DFT results

CdZnSe$_2$ [Pna2$_1$, orthorhombic] by MS-B86bl → calculated smallest direct gap 1.212 eV [measured: CdZnSe2 (alloy, F-43m): band gap = 2.1 eV (experimental value quoted from Adachi's 2009 compilation)]
PbCd$_2$SSe$_2$ [Imm2, orthorhombic] by LDA+SOC (remark: doubtful: it includes the strain energy of another functional's geometry) → formation energy -0.40 eV per atom
SnZnS2 [P3m1] by r2SCAN+D3(BJ) → bulk modulus 33 GPa
Ti$_6$CO$_2$ [P$\bar{3}$1m, trigonal] by PET-MAD-S 1.6 (machine-learned potential) → lowest optical phonon at the zone centre (negative if imaginary) 163.3 cm⁻¹
Cr$_5$Fe$_3$ [Cmmm, orthorhombic] by LDA → density of states within about 0.2 eV of the Fermi level 1.036 states/eV per atom, largest spin moment on one atom 0.000 μB
Mg$_4$ZnTe$_5$ [R$\bar{3}$m, rhombohedral] by PBEsol → volume 25.2 Å³ per atom
otavite (cadmium carbonate) by PBEsol → volume 11.5 Å³ per atom [measured: volume = 11.39 Å³/atom (diffraction)]
Rb$_2$NaFeBr$_6$ [Fm$\bar{3}$m, cubic] by mBEEF (remark: not the ground state; doubtful) → mean electron effective mass 3.83 electron masses
LaTiFe$_2$Ge$_2$ [P$\bar{3}$m1, trigonal] by r2SCAN → density 7.146 g/cm³, mean distance to the nearest neighbour 2.523 Å, lattice constant a 4.093 Å, lattice constant c 7.107 Å, mean distance from the Fe site to its 7 nearest neighbours 2.467 Å
Pd$_5$AgP [P4/mmm, tetragonal] by TASK → density of states within about 0.2 eV of the Fermi level 0.380 states/eV per atom
NpSn$_3$ [P4/mmm, tetragonal], biaxial ε$_∥$ = +1%, (100) plane by HISS → net magnetic moment 0.00 μB per atom
SeO2Cl2 [Fdd2] by r2SCAN+D3(BJ) → density 2.695 g/cm³, mean distance to the nearest neighbour 1.823 Å, lattice constant a 10.19 Å, lattice constant b 14.56 Å, lattice constant c 6.042 Å, mean distance from the Se site to its 2 nearest neighbours 1.604 Å